First-principles data

Calculations on HfRh5 (Cmmm, #65) (under 6 GPa pressure) with GGA-PBEsol yield a volume of 14.0 A^3/atom.
Calculations on Sr2Au10AlGa (P-4m2, #115) (uniaxial [001] strain of -1%) with r2SCAN meta-GGA yield a volume of 19.7 A^3/atom.
With r2SCAN meta-GGA, we obtain for Ba3Sc2Cu2O5S2 (I4/mmm, #139) (+0.5% isotropic strain within the (110) plane) a volume of 16.8 A^3/atom.
Calculations on SnGe12C3 (Pm) with r2SCAN meta-GGA yield a volume of 19.0 A^3/atom.
With r2SCAN meta-GGA, we obtain for CsRbK2Pt2Te4 (C2, #5) (-1% isotropic strain within the (010) plane) a volume of 34.7 A^3/atom.
Calculations on PtPdZnGa (P4mm, #99) with vdW-DF2 yield a volume of 16.5 A^3/atom.
Calculations on RuCu5 (P4/mmm, #123) with HSE06 hybrid DFT yield a volume of 12.2 A^3/atom.
Calculations on PbCuSbTe3 (P2_1/m, #11) with MACE-MPA-0 (machine-learned potential) yield a volume of 32.2 A^3/atom.
Calculations on SrPd2Si2 (P4/nmm, #129) with PET-MAD-S 1.6 (machine-learned potential) yield a volume of 18.6 A^3/atom.
Calculations on Sc3Zr2N4 (R-3m) with PET-OMAD-S (machine-learned potential) yield a volume of 12.8 A^3/atom.
Calculations on MnFe3Si4 (R3) (-1.6% biaxial strain in the (0001) plane) with MACE-MPA-0 (machine-learned potential) yield a volume of 10.8 A^3/atom.
With r2SCAN meta-GGA, we obtain for SrZnBiF (P4/nmm, #129) (+0.5% isotropic strain within the (001) plane) a volume of 22.9 A^3/atom.
With r2SCAN meta-GGA, we obtain for HgGeS (Pmn21) a volume of 25.4 A^3/atom.
Calculations on Rh3NiGa2 (P-3m1, #164) (uniaxial [1-100] strain of -1%) with MACE-MPA-0 (machine-learned potential) yield a volume of 13.5 A^3/atom.
With r2SCAN-L, we obtain for Pt5PbGe (P4/mmm, #123) a volume of 17.3 A^3/atom.
Calculations on Ga4Al3P2As5 (Imm2, #44) with HSE06 hybrid DFT yield a volume of 22.1 A^3/atom.
Calculations on LuVO3 perovskite (under 10 GPa pressure) with GGA-PBEsol yield a volume of 10.2 A^3/atom.
With GGA-PBEsol, we obtain for GdCoGa2 (Cmmm, #65) a volume of 17.6 A^3/atom.
With GGA-PBEsol, we obtain for B2 CoSi (uniaxial [111] strain of +1%) a volume of 10.5 A^3/atom.
Calculations on VPtGa (Cmcm, #63) with GGA-PBEsol yield a volume of 14.2 A^3/atom.
With GGA-PBEsol, we obtain for ZrS (F-43m, #216) a volume of 23.0 A^3/atom. In experiments on ZrS (P4/nmm), the volume is 19.88 Å³/atom (diffraction).
With GGA-PBEsol, we obtain for SiGe4 (R-3m, #166) (-1% isotropic strain within the (11-20) plane) a volume of 21.8 A^3/atom.
Calculations on BaHSeBr (P63mc) with r2SCANh yield a volume of 30.7 A^3/atom.
Calculations on In2CoAu3Sn3 (P3m1, #156) with SevenNet-l3i5 (machine-learned potential) (remark: not the ground state; doubtful: it relaxed to a cell whose proportions differ from the given one's by over 8%) yield a volume of 23.5 A^3/atom.